| Formula | Space group | Case | Theory | Remark | Result | experiment |
|---|---|---|---|---|---|---|
| MgScCu2 | Fm-3m | +1% biaxial strain in the (111) plane | WC | - | computed E_gap 0.00 eV | - |
| orthorhombic ZrSi2C3 | Imm2 | - | r2SCAN | - | volume per atom 12.1 Å3/atom | - |
| tetragonal AgCo3Ru2 | P4/mmm | - | PBEsol | doubtful | wavenumber of the lowest-lying optical phonon at the Brillouin zone centre (negative if imaginary) 95.57 cm^-1 | - |
| tetragonal ordered CaSe0.8Te0.2 | I4/m | - | WC | - | hole conductivity effective mass (directional harmonic mean) 0.364 m₀; Voigt–Reuss–Hill shear modulus 32.35 GPa; E_Hill 79.81 GPa; elastic constant C11 106.6 GPa; elastic constant C12 26.79 GPa | - |
| tetragonal CuNaC2 | P4/mmm | uniaxial strain ∥ [100]: -0.5% | r2SCAN | without LO-TO splitting | highest Γ-point phonon frequency 2001 cm^-1 | - |
| triclinic VKOBr3Cl | P1 | biaxially strained by +1.5% in the (001) plane | optPBE-vdW | - | volume per atom 27.4 Å3/atom | - |
| MAX-phase Nb2GeC | - | - | HSE06 | - | computed E_gap 0.00 eV | band gap 0 eV (a metal, no gap) |
| orthorhombic Pb4MgS5 | Immm | - | PBEsol | - | θ_D from the mean sound velocity 239.1 K | - |
| monoclinic GaIn2Ag3Te6 | C2 | - | r2SCAN | - | computed E_g^dir 0.213 eV | - |
| rhombohedral BSe | R3m | at the lattice parameters of BS | r2SCAN+rVV10 | - | average nearest-neighbor distance 1.845 angstrom; mean distance d_avg of the 3 nearest atoms from the Se site 2.001 angstrom | - |
| rhombohedral Ga3PtTa2 | R-3m | - | HISS | - | wavenumber of the lowest-lying optical phonon at the Brillouin zone centre (negative if imaginary) 40.34 cm^-1 | - |
| tetragonal Sn3CdSe4 | P4/mmm | +1.5% shear deformation between [100] and [001] | PBEsol | - | density of states N(E) averaged over approximately E_F ± 0.2 eV 0.122 states/eV per atom; strain energy E_s 0.265 meV/atom; shear stress component 0.225 GPa | - |
| rhombohedral SnAu3Sr2 | R-3m | - | HSE06 | - | computed E_gap 0.00 eV | - |
| tetragonal Ni2Co2GeSi | P4mm | - | MACE-MPA-0 (machine-learned potential) | - | formation energy from the elements -0.27 eV/atom | - |
| trigonal TlGeSbI6 | P312 | - | r2SCAN | without LO-TO splitting | highest Γ-point phonon frequency 151 cm^-1 | - |
| Cd3HgZn2Te6 | Cm | - | HISS | - | volume per atom 32.5 Å3/atom | - |
| rhombohedral ordered Mg0.4Zn0.6S | R3m | - | PET-MAD-S 1.6 (machine-learned potential) | - | mean κ_lat (T = 300 K) 16.56 W m⁻¹ K⁻¹; basal-plane (⊥ c) lattice thermal conductivity at T = 300 K 19.56 W m⁻¹ K⁻¹; lattice thermal conductivity in the c direction at 300 K 10.57 W m⁻¹ K⁻¹; average lattice thermal conductivity of the isotopically pure crystal at 300 K 17.35 W m⁻¹ K⁻¹ | - |
| cubic Au3AsSe4 | P-43m | at the lattice parameters of Ag3AsSe4 | HSEsol | - | computed E_gap 0.00 eV | - |
| Cd2AuZn3 | R-3m | - | PBEsol | without LO-TO splitting | highest Γ-point phonon frequency 270 cm^-1 | - |
| tetragonal AuZnSr4 | P4/mmm | - | PBEsol+SOC | - | density of states N(E) averaged over approximately E_F ± 0.2 eV 1.263 states/eV per atom | - |
| Rb2LiBi | Cmcm | -1% biaxial strain in the (001) plane | r2SCAN | - | volume per atom 41.0 Å3/atom | - |
| Pb2Zn2Se3Te | Pm | - | LDA | - | computed E_gap 0.67 eV | - |
| triclinic InB4PSbAs3 | P1 | - | PBEsol | - | static dielectric constant ε_0 13.9 | - |
| cubic MoMgSrRaO6 | F-43m | - | PET-MAD-S 1.6 (machine-learned potential) | - | longitudinal wave velocity of the polycrystalline aggregate 5.828 km/s; v_t (polycrystal) 3.420 km/s; θ_D from the mean sound velocity 480.5 K | - |
| hexagonal LiO | P6_3/mmc | biaxially strained by +1.6% in the (0001) plane | LDA | - | strain energy E_s 2.815 meV/atom; half-trace of the in-plane stress tensor (compression negative) 3.575 GPa | - |
| Mg3Zn2Se5 | I-4m2 | +3% uniaxial strain along [110] | PBEsol | - | wavenumber of the lowest-lying optical phonon at the Brillouin zone centre (negative if imaginary) 46.05 cm^-1; ⟨ε_∞⟩ 5.699; directionally averaged long-wavelength refractive index 2.387 | - |
| orthorhombic CoMoVTi | Imm2 | - | rev-vdW-DF2 | - | density of states N(E) averaged over approximately E_F ± 0.4 eV 0.846 states/eV per atom | - |
| spinel ZnGa2O4 | Fd-3m | -1.5% uniaxial strain along [110] | r2SCAN | without LO-TO splitting | highest Γ-point phonon frequency 715 cm^-1 | unstrained ZnGa2O4 (Fd-3m): highest zone-centre phonon 706 cm⁻¹ (powder, Raman) |
| hexagonal VZrB4 | P6/mmm | - | HSE06 | - | computed E_gap 0.00 eV | - |
| tetragonal CuTi2B2 | P4/mbm | - | rMS-RPBEl | - | formation energy from the elements -0.59 eV/atom | - |
| rhombohedral AlAgS2 | R-3m | - | r2SCAN | - | volume per atom 19.6 Å3/atom | AlAgS2 (P3m1): volume 18.14 Å³/atom (diffraction) |
| tetragonal BaKSb | P4/nmm | - | WC | - | electron effective mass m* 0.25 m₀ | - |